DFT results

1. 2H-silver: DFT (PBE) a-axis lattice constant 2.931 Å, c 4.801 Å, volumetric mass density 10.03 g/cm^3, ⟨d_NN⟩ 2.931 Å, shortest Ag–X distance (X in the first shell) 2.931 Å, maximum first-shell Ag–neighbour separation r_max 2.937 Å; vs experiment: a = 2.93, c = 4.79 Å (diffraction); Ag (Fm-3m): density 10.5 g/cm³ (bulk)
2. ZrCrN2 (space group P-3m1): DFT (PBE) (remark: not the ground state) total magnetic moment per atom 0.6 Bohr magnetons per atom